First-principles data

BaPt2Zn2 (space group #139), neutral V(Ba) defect, 25-atom cell by HSE03 -> DOS within ~0.4 eV of E_F 0.301 states/eV per atom
B1 CrN, Hf(Cr) defect, 6.25% Hf by DFT-HSE06 (remark: not the ground state) -> DOS within ~0.4 eV of E_F 0.064 states/eV per atom, spin polarisation in the vicinity of the Fermi level -25.85 %, total magnetization of the cell 44.4 μ_B, max. atomic spin moment m_s 2.648 μ_B
LaBr3, slab model of the (0001) surface, about 11 Å thick by DFT-PBEsol -> ionization energy 6.4 eV
Mo2Pd3 (space group I4/mmm), (110) surface, 7.7 Å film by SCAN+rVV10 (remark: doubtful: it includes the strain energy of another functional's geometry) -> γ_surf 2.6 J m-2
(010)-oriented Y2PdCuAl4 surface (space group #38), 8.5 Å film by AM05 (remark: doubtful: it includes the strain energy of another functional's geometry) -> γ_surf 1.7 J m-2
YSO (space group #64) by SCAN+rVV10 -> computed E_g^dir 2.462 eV
(110)-oriented Y4Ag3Zn surface (space group #123), 12.6 Å film by vdW-DF2 (remark: doubtful: it includes the strain energy of another functional's geometry) -> γ_surf 0.9 J m-2
PuSi (space group Pnma), (001) surface, 5.6 Å film by PBEsol+SOC -> magnetic moment 2.8 Bohr magnetons per atom
anti-ReO3 Cu3N, Cd(Cu) defect, 1 in 24 by r2SCAN+SOC (remark: doubtful: it includes the strain energy of another functional's geometry) -> ΔE_sub 0.4 eV
NaLiInGaS4 (space group I-4) by DFT-PBEsol -> crystallographic density D_x 3.078 g cm⁻³, average nearest-neighbour interatomic distance 2.385 Å, a-axis lattice constant 5.938 Å, average bond length from Li to its 4 closest atoms 2.514 Å, average bond length from Na to its 4 closest atoms 2.670 Å
Cr4BiSe8 (space group #166), neutral V(Cr) defect (site 1 of 2), 26-atom cell, from the pure elements by MACE-MPA-0 (machine-learned potential) -> defect formation energy 1.1 eV
NbO, slab model of the (110) surface, about 10 Å thick, with Ta for the outermost Nb by DFT (LDA) -> computed band-gap energy 0.0 eV
RuRh2Co (space group R-3m) by MACE-MPA-0 (machine-learned potential) (remark: without LO-TO splitting) -> highest-frequency Γ mode without LO–TO splitting 237 cm-1
ScAgSe2 (space group P-3m1), (10-10) surface, 16.7 Å film by DFT-PBEsol -> ionization energy 5.3 eV
Ti3Ni4 (space group R-3), Fe substituting for Ni (8-fold site), 1 in 16 by DFT-r2SCAN -> ΔE_sub 0.6 eV
(11-20)-oriented RbK2Bi surface (space group #187), 6.2 Å film by HISS+SOC -> ionization energy 2.0 eV
Mg2Au (space group #62), neutral V(Mg) defect (site 1 of 2), 24-atom cell by DFT-r2SCAN -> average displacement of first-nearest-neighbor atoms away from the defect site -0.057 Å, maximum atomic displacement in the host lattice 0.513 Å
(110)-oriented YRhPdZn surface (space group #216), 11.4 Å film by SevenNet-l3i5 (machine-learned potential) -> γ_surf 0.7 J m-2
(010)-oriented Hf5Zr2N2 surface (space group #12), 4.4 Å film by r2SCAN+SOC -> vacuum work function 3.4 eV
MgScPt, slab model of the (001) surface, about 8 Å thick (on the ordered crystal's own axes) by BLYP -> vacuum work function 3.1 eV
SiTe2 (space group #92) by PET-MAD-S 1.6+D3(BJ) (machine-learned potential) -> ΔE_f 0.0 eV atom⁻¹
ordered Cd0.8Hg0.2Te (space group #8) by DFT-HSE06 -> computed maximum bandgap in the neighbourhood of the Fermi energy 1.151 eV, computed ε(lowest unoccupied) − ε(highest occupied) 1.151 eV; vs observed: Cd0.8Hg0.2Te (alloy, F-43m): band gap 1.05 eV (300 K, optical transmission)
CsKUBr6 (space group F-43m) by DFT-PBEsol -> max. atomic spin moment m_s 1.925 μ_B
ordered Ta0.5Nb0.5Mo (space group #47), neutral Ta(Mo) defect (next to 4 Mo and 4 Nb), 32-atom cell by vdW-DF2 -> DOS within ~0.4 eV of E_F 0.757 states/eV per atom
SrPt4P6 (space group C2/c), Si substituting for P (site 3 of 3), 1 in 24 by DFT-r2SCAN -> a-axis lattice constant 8.338 Å, cell parameter along the b axis 8.001 Å, lattice parameter c 11.50 Å, average bond length at the dopant site (4 nearest neighbors) 2.381 Å, change in cell volume per atom 0.338 %
In2Ga4Te5Se, Sb substituting for Te (site 3 of 5) in a sheet, 1 in 15 by DFT-HSE06 (remark: doubtful) -> ΔE_sub 1.7 eV
Nb3Te4 (space group #176), Mo(Nb) defect, 1 in 12 by HISS -> DOS within ~0.4 eV of E_F 0.183 states/eV per atom
TiMnO4 (space group #66), neutral V(Ti) defect, 36-atom cell by HISS (remark: doubtful: the result may owe much to the strain of another method's geometry) -> computed maximum bandgap in the neighbourhood of the Fermi energy 2.449 eV, computed ε(lowest unoccupied) − ε(highest occupied) 2.449 eV
MgZr2Ti (space group #123) by DFT-r2SCAN -> a-axis lattice constant 3.038 Å, lattice parameter c 9.375 Å, crystallographic density D_x 4.885 g cm⁻³, average nearest-neighbour interatomic distance 3.014 Å, separation of the closest pair of atoms 3.006 Å
Al6AsSb5 (space group C2) by PET-MAD-S 1.6 (machine-learned potential) -> lowest zone-center optical phonon frequency (negative if imaginary) 64.94 cm-1
monoclinic Gd2O3 (space group C2/m), Ca substituting for Gd (site 2 of 3), 1 in 12 by DFT-r2SCAN (remark: doubtful: it includes the strain energy of another functional's geometry) -> ΔE_sub 3.6 eV
anti-ThCr2Si2-type Gd2BiO2 by DFT-HSE06 -> computed band-gap energy 0.0 eV